At the BEEF-vdW level, TlAu2Sb [R-3m] shows a near-Fermi-level density of states (DOS, window half-width ≈ 0.2 eV) of 0.484 states/eV per atom and a ⟨v_F⟩ of 8.358 10⁵ m/s.

According to DFT-LDA, Ta2WMoC4 [Pmm2] has a near-Fermi-level density of states (DOS, window half-width ≈ 0.2 eV) of 0.540 states/eV per atom.

At the DFT (PBEsol) level, rock-salt sodium bromide [Fm3̄m] shows an average volume per atom of 25.9 Å^3/atom. As measured, it has a volume of 26.64 Å³/atom (diffraction).

According to DFT (PBEsol), Ti₂Al [Cmcm] has a formation energy per atom of -0.31 eV atom⁻¹.

At the MS1 level, GaAl₂BN₄ [I4̄] (under 2 GPa pressure) shows an average volume per atom of 9.3 Å^3/atom.

According to DFT (PBEsol), Sr₂NiCu [R3m] has an average volume per atom of 28.8 Å^3/atom.

According to r2SCAN+D3(BJ), As₂OSeS [P1] ((010) biaxial strain, ε = -0.8%) has a maximum first-shell As–neighbour separation r_max of 2.503 Å and an ε_zz (z normal to the (010) plane) of 0.287 %.

According to MS2, Hf₂Cr₃Pt [R3̄m] has a near-Fermi-level density of states (DOS, window half-width ≈ 0.2 eV) of 1.178 states/eV per atom.

According to DFT (PBEsol), MgTiIr₂ [Fm3̄m] (remark: without LO-TO splitting) has a highest Γ-point phonon frequency of 355 cm^-1.

According to DFT (PBEsol), Pt₄Pd₃Si [I4/mmm] has an incompressibility of 246 GPa.

At the DFT (PBEsol) level, Ni₃Sb [I4/mmm] (remark: without LO-TO splitting) shows a highest Γ-point phonon frequency of 256 cm^-1.

At the DFT-LDA level, HfTaCSb [P6₃mc] (using the HfZrCSb cell parameters) shows a near-Fermi-level density of states (DOS, window half-width ≈ 0.2 eV) of 0.449 states/eV per atom.

According to r2SCAN meta-GGA, zinc-blende boron nitride has an average lattice thermal conductivity at 300 K of 819.3 W m⁻¹ K⁻¹ and an isotopically pure lattice thermal conductivity κ_pure at 300 K, averaged over x, y and z of 1820 W m⁻¹ K⁻¹. Measurements on it find a thermal conductivity of 740 W/(m K) (cubic, 296 K).

According to MACE-MPA-0 (machine-learned potential), Ti₅Ru [Cmmm] has an average volume per atom of 16.1 Å^3/atom.

At the PBEsol on HSE06 bands + SOC level, YScGaN3 [P3m1] (+1% uniaxial strain along [1-100]) shows an isotropic average of the electron mobility at T = 300 K of 236.4 cm²/Vs, a μ_n (∥ stress, 300 K) of 209.4 cm²/Vs, an average electron mobility perpendicular to the stress at 300 K of 249.9 cm²/Vs, an isotropically averaged hole mobility (T = 300 K) of 111.9 cm²/Vs, a 300 K mobility of holes in the loading direction of 49.67 cm²/Vs and an average μ_h normal to the stress axis at 300 K of 143.0 cm²/Vs.

At the DFT (PBEsol) level, Hg4ZnS4Te [Imm2] shows a calculated band gap E_g of 0.00 eV.